Computed values

According to PBE0@PBE, the (11-20) surface of AlAsPTl [P3m1] (4.1 Å thin film) has an ionization potential of 6.39 eV.
At the DFT-PBE level, the (001) surface of zirconium disilicide (ZrSi2) [Fddd] (8.9 Å thin film) shows a work function of 3.32 eV. In the lab, ZrSi2 (Cmcm) shows a work function of 3.9 eV (approximate mid-value of reported values).
According to revPBE, a neutral H interstitial in CrF3 [R-3c] (32-atom cell) has a net spin moment of the cell of 25 μB and a largest spin moment on one atom of 2.512 μB.
According to r2SCAN+D3(BJ), an ultrathin sheet of 2H-tin disulfide (1-layer) has an ionization potential of 7.06 eV. As measured, SnS2 (P-3m1) has an ionisation energy of 6.54 eV.
According to DFT-PBEsol, indium oxide (In2O3) [C2/c] has a shortest distance between two atoms of 2.059 Å.
According to PBE+D3(BJ), Ge substituting for C in a sheet of C (1 in 32) has a calculated widest gap near the Fermi level of 0.401 eV and a calculated gap between filled and empty levels of 0.401 eV.
At the MACE-MPA-0 (machine-learned potential) level, ordered Cd0.5Zn0.5Sn0.25Ge0.75O3 [R3] shows a formation energy of -1.62 eV per atom.
According to DFT (LDA), a neutral missing S atom (Va_S) (site 3 of 3) in S3SeVW [P3m1] (24-atom cell, chemical potentials of the pure elements) (remark: doubtful: it includes the strain energy of another functional's geometry) has a formation energy of 1.89 eV.
At the PBE0@PBE level, the (100) surface of N4O3Si3Y2 melilite (11.4 Å thin film) shows a calculated band gap of 3.62 eV.
At the optB86b-vdW level, a neutral Ga antisite on the In site (Ga_In) in GaInS3 [R3c] (40 atoms per supercell) shows a calculated widest gap near the Fermi level of 0.211 eV and a calculated gap between filled and empty levels of 0.211 eV. Experiment gives undoped GaInS3 (P61) a band gap of 2.73 eV (imaging spectroscopic ellipsometry).
At the HSE06@PBE level, the (110) surface of magnesium germanium phosphide (MgGeP2) [I-42d] (4.1 Å thin film) shows a calculated smallest direct gap of 2.154 eV. As measured, bulk MgGeP2 (sphalerite, F-43m) has a band gap of 2.0 eV.
At the DFT-r2SCAN level, a neutral Al antisite on the As site (Al_As) (next to 1 Al and 3 B) in Al3As2BP2 [P3m1] (32 atoms per supercell) shows a mean outward shift of the defect site's first shell of neighbours of 0.073 Å and a largest shift of a host atom of 0.077 Å.